rhombohedral cadmium sulphide (R3m)
functional: r2SCAN
volume: 25.4 Å³/atom
measured: CdS (F-43m): volume 24.81 Å³/atom (diffraction)

monoclinic Rb2CdZn2S4 (C2/m), (010) surface, d_slab = 5.8 Å
functional: LDA
ionization energy: 3.79 eV

B20 PdAl, gold-for-palladium substitution, 1 in every 16 substituted
functional: PET-OMat-S (machine-learned potential)
substitution energy: 0.88 eV

Zr3AlC2 MAX phase (P6_3/mmc), scandium-for-zirconium substitution (3-fold site), 16.7% Sc doping
functional: r2SCAN
density of states within about 0.4 eV of the Fermi level: 0.345 states/eV per atom

triclinic Ga5Al2N5P2 (P1)
functional: r2SCAN
lattice constant a: 3.355 Å
lattice constant b: 4.712 Å
lattice constant c: 12.16 Å

orthorhombic CsHg2GaSe4 (I222), (100) surface, d_slab = 13.3 Å
functional: HSE06
ionization energy: 5.92 eV

monoclinic CaLa3Pt8 (Cm), potassium-for-lanthanum substitution (next to 1 Ca, 3 La and 12 Pt), 1 in every 9 substituted
functional: rMS-RPBEl
density of states within about 0.4 eV of the Fermi level: 0.554 states/eV per atom

orthorhombic Mg2Y3Au3In (Amm2), (010) surface, d_slab = 13.0 Å
functional: r2SCAN
surface energy: 1.42 J/m2

Ta3Mo (I4/mmm), (100) surface, 4.6 Å film
functional: LDA
density of states within about 0.2 eV of the Fermi level: 1.419 states/eV per atom

Ta5Mo4Pt (P4/mmm), (101) surface, 12.6 Å film
functional: HISS
remark: doubtful: it includes the strain energy of another functional's geometry
surface energy: 3.41 J/m2

tetragonal WPtAl (I-4m2)
functional: HSEsol
density of states within about 0.4 eV of the Fermi level: 0.344 states/eV per atom

cubic Y4Ir7Ge6 (Im-3m)
functional: PBEsol
density of states within about 0.4 eV of the Fermi level: 0.386 states/eV per atom
shear modulus (Hill average): 106.6 GPa
Young's modulus (Hill average): 265.9 GPa
elastic constant C11: 303.4 GPa
elastic constant C12: 111.4 GPa
elastic constant C44: 114.3 GPa